DFT results

C2H10N2O5 (space group P21212), external pressure of 2 GPa / r2SCAN+D3(BJ) (remark: doubtful: two programs disagree under rVV10) / lattice constant c 3.453 Å [measured: C2H10N2O5 (P21212): a = 8.027, b = 10.298, c = 3.816 Å (diffraction, on the paper's own axes)]
YZn4Ga (space group Cmmm) / PET-OMat-S (machine-learned potential) / volume 17.5 Å³ per atom
NbCoNi (space group Cmcm) / SCAN+rVV10 / energy of formation -0.17 eV per atom
Ag2HgSiS4 (space group Pmn21), -3% biaxial strain in the (001) plane / GW (G0W0 from PBEsol) / calculated smallest direct gap 1.329 eV / median energy of the optical transitions 6.108 eV
C24H16S2 (space group P21/c), external pressure of 2 GPa / PET-MAD-S 1.6+D3(BJ) (machine-learned potential) / volume 8.6 Å³ per atom [measured: C24H16S2 (P21/c) at ambient pressure: volume 10.14 Å³/atom (293 K, diffraction)]
TiPt2S2Se4 (space group P3m1), external pressure of 0.5 GPa / rVV10 / elastic constant C33 45.79 GPa / elastic constant C44 20.24 GPa / Poisson's ratio (Hill average) 0.270
BeCd6Se7 (space group R3) / r2SCAN / hole mass (harmonic mean over directions) 0.278 m_e / shear modulus (Hill average) 18.44 GPa / Young's modulus (Hill average) 49.75 GPa / elastic constant C11 83.90 GPa / elastic constant C12 42.00 GPa
MgZnS2 (space group P-4m2), +1.5% biaxial strain in the (001) plane / PBEsol / volume 21.0 Å³ per atom
Hf3SiC (space group Cmcm), -1.6% biaxial strain in the (001) plane / PET-OMAD-S (machine-learned potential) / energy relative to the unstrained cell 7.415 meV/atom / mean in-plane stress, positive in tension -4.719 GPa
RbErS2 (space group R-3m), uniaxial [1-100] strain of +2% / AK13 / largest spin moment on one atom 2.840 μB
InB2N3 (space group P63/m), external pressure of 2 GPa / optB88-vdW / calculated band gap 1.71 eV
C6H8S4 (space group P1), external pressure of 4 GPa / HSE06+D3(BJ) / calculated smallest direct gap 3.036 eV
Rb3KIn4P4H4 (space group R3m) / r2SCAN / volume 24.6 Å³ per atom
W3As4 (space group I4/mmm), cell parameters taken from W3Si4 / r2SCAN / calculated band gap 0.00 eV
Ge3SnSe2Te2 (space group P4/mmm) / r2SCAN / density 5.982 g/cm³ / mean distance to the nearest neighbour 2.899 Å / lattice constant a 4.205 Å / lattice constant c 11.77 Å / mean distance from the Ge site to its 6 nearest neighbours 2.954 Å
scheelite strontium tungsten oxide, under +1.5% shear between [001] and [100] / GW (G0W0 from HSE06) / calculated smallest direct gap 7.126 eV
Zr4NiCu (space group I422) / HSE06 / density of states within about 0.2 eV of the Fermi level 0.649 states/eV per atom
A-type yttrium sesquioxide (space group P-3m1), uniaxial [11-20] strain of -3% / HSE06 / calculated smallest direct gap 6.039 eV / hole mass (harmonic mean over directions) 0.903 m_e / energy relative to the unstrained cell 2.812 meV/atom / uniaxial stress, positive in tension -2.107 GPa [measured: unstrained Y2O3 (cubic, Ia-3): band gap 5.6 eV]
MgTiCl6 (space group R-3) / HISS / elastic constant C33 68.02 GPa / elastic constant C44 26.06 GPa / Poisson's ratio (Hill average) 0.164 / longitudinal speed of sound in a polycrystal 4.529 km/s / transverse speed of sound in a polycrystal 2.873 km/s / elastic Debye temperature 332.2 K
CuSiAsS (space group R3m) / LAK / mean electron mass 0.28 electron masses
CTe2 (carbon ditelluride) (space group Pa-3) / MS2 / calculated band gap 1.31 eV
Mg4CoSTe4 (space group I-4) / rVV10+SOC / largest spin moment on one atom 2.141 μB / largest orbital moment on one atom, in size 0.158 μB
WS3 (tungsten(VI) sulfide) (space group Pbcn), external pressure of 1.5 GPa / DD-r2SCANH / calculated smallest direct gap 1.264 eV
In4GaN5 (space group I-4), -1.2% biaxial strain in the (001) plane / PBEsol / energy relative to the unstrained cell 2.052 meV/atom / mean in-plane stress, positive in tension -1.918 GPa